First-principles data

GFN1-xTB (tight binding) gives 4H-silicon carbide (at 2.5 GPa) a lowest zone-center optical phonon frequency (negative if imaginary) of 168.6 cm^-1. rigid-ion Morse (force field) predicts that SrAl2TiO6 [#121] (remark: doubtful: it relaxed to a cell whose proportions differ from the given one's by over 8%) has a volume of 10.5 Å^3/atom. PBEsol predicts that MoRu4 [#187] (-1% biaxial strain in the (0001) plane) has an ε_zz (z normal to the (0001) plane) of 0.630 %. PW91 gives D022 TaGa3 a DOS near E_F (about ±0.2 eV) of 0.190 states/eV per atom and an average Fermi velocity of 4.307 10⁵ m/s. PBEsol predicts that PZT 50/50 [#25] (-2.25% biaxial strain in the (001) plane) has a lattice parameter a of 3.917 angstrom, a b of 7.755 angstrom, a c of 4.483 angstrom, a volumetric mass density of 7.918 g/cm³, an average nearest-neighbor distance of 2.020 angstrom and a distance from oxygen to the closest atom in its first coordination shell of 1.752 angstrom. PBE predicts that In2TeP [#74] has a heat of formation of -0.04 eV atom⁻¹. PBEsol predicts that Mo3Fe3Sn2 [#166] has a volume of 14.6 Å^3/atom. LAK predicts that ordered In0.25Al0.75N [#8] (+3% uniaxial strain along [010]) has a directionally averaged hole effective mass (harmonic mean) of 1.162 m0. PBE predicts that NiAg2Al5 [Pmm2] (-1.2% biaxial strain in the (001) plane) has a DOS near E_F (about ±0.2 eV) of 0.380 states/eV per atom. PBE predicts that CoNiGeSi [#31] (-2.25% uniaxial strain along [100]) has a DOS near E_F (about ±0.2 eV) of 0.389 states/eV per atom. r2SCAN predicts that Ca2TiSiO6 [#225] (+1.5% biaxial strain in the (001) plane) has an E(ε) − E(0) of 5.739 meV per atom and an average in-plane stress (σ_xx + σ_yy)/2 (tensile > 0) of 5.860 GPa. PBE gives Li2SrNb2O7 [#139] (+0.5% uniaxial strain along [001]) a lattice parameter a of 3.975 angstrom, a c of 18.41 angstrom, a volumetric mass density of 4.557 g/cm³, an average nearest-neighbor distance of 2.046 angstrom, a distance from lithium to the closest atom in its first coordination shell of 2.078 angstrom and a maximum first-shell Li–neighbour separation r_max of 2.078 angstrom. Measurements on unstrained Li2SrNb2O7 (I4/mmm) find a = 3.958, c = 18.011 Å (diffraction).